Computed values

Within hybrid DFT (HSE06), Cs₂Be₂Br₅Cl (Cm) is found to have a calculated band gap of 6.1 eV.

Within DFT-PBEsol, Sc₃InN₄ (P4/mmm) (+1% uniaxial strain along [001]) is found to have a strain energy of 1.002 meV per atom and a uniaxial tensile stress (negative in compression) of 2.797 GPa.

Within PET-OMat-S (machine-learned potential), Co₄AlInGaGe (Pmm2) is found to have a ΔHf of -0.2 eV per atom.

Within DFT (r2SCAN), anatase titanium(IV) oxide (+0.5% uniaxial strain along [110]) is found to have a strain energy of 0.149 meV per atom and a uniaxial tensile stress (negative in compression) of 0.910 GPa.

Within PBEsol+U, NaZnCdGaO₄ (I-4) is found to have a cell volume per atom of 13 A^3/atom.

SnGeSeTe (P2₁/m) (+2% uniaxial strain along [010], other dimensions held) was studied in hybrid DFT (HSE06) (remark: doubtful: the step to a band edge, which was taken from another method's bands, may not hold here), where its calculated minimum vertical band gap equals 0.906 eV.

Ti2MoAu (P4/mmm) was studied in DFT-PBEsol, where its lowest zone-center optical phonon frequency (negative if imaginary) equals 120.2 cm⁻¹, its phonon-limited in-plane resistivity ρab at 300 K equals 26.99 μΩ·cm, its ρph(300 K) along c equals 25.71 μΩ·cm, its EPC constant λ equals 0.506 and its 300 K electron mean free path equals 4.339 nm.

Within optB86b-vdW, Ta (Im-3m) (-1.5% biaxial strain in the (111) plane) is found to have a cell volume per atom of 18 A^3/atom. Measurements on unstrained Ta (Im-3m) find a volume of 18.01 Å³/atom (diffraction).

MgSc2O (R3m) was studied in DFT-PBEsol, where its lowest zone-center optical phonon frequency (negative if imaginary) equals 112.2 cm⁻¹, its phonon-limited in-plane resistivity ρab at 300 K equals 31.12 μΩ·cm, its ρph(300 K) along c equals 80.36 μΩ·cm, its EPC constant λ equals 0.391 and its 300 K electron mean free path equals 4.322 nm.

Within PET-OMAD-S+D3(BJ) (machine-learned potential), LiTiRhSi (F-43m) (remark: without LO-TO splitting) is found to have a highest optical phonon frequency at Γ of 479 cm⁻¹.

Hf₄ZnAlC₂ (P-6m2) was studied in SCAN+rVV10 (remark: doubtful: it includes the strain energy of another functional's geometry), where its ΔHf equals -0.7 eV per atom.

TiV₂MoO₆ (R3) (+2.4% biaxial strain in the (11-20) plane) was studied in DFT (r2SCAN) (remark: doubtful; without LO-TO splitting), where its highest optical phonon frequency at Γ equals 599 cm⁻¹.

Within DFT-PBEsol, FrCsAt2 (P4/mmm) (-0.8% biaxial strain in the (001) plane) is found to have a lowest zone-center optical phonon frequency (negative if imaginary) of 30.34 cm⁻¹, an ε∞ (isotropic average) of 4.003, a long-wavelength index of refraction (isotropic average) of 2.001 and a birefringence (ne − no) of 0.000.

Ta₂GeP (Pc) was studied in r²SCAN+SOC (remark: doubtful: the cell and its end members may not have kept one structure), where its ΔH_mix relative to TaGe (I41md) and TaP (I41md) equals 17.73 meV per atom.

Within SevenNet-0 (machine-learned potential), cadmium gallium oxide (CdGa₂O₄) (P-42m) is found to have a ΔHf of -1.6 eV per atom. In experiments on CdGa2O4 (Fd-3m), the formation enthalpy is -324.1 kcal/mol (298 K).

Within HSE06+D3(BJ), InAlSe₂Te (Cm) is found to have a ΔHf of -0.6 eV per atom.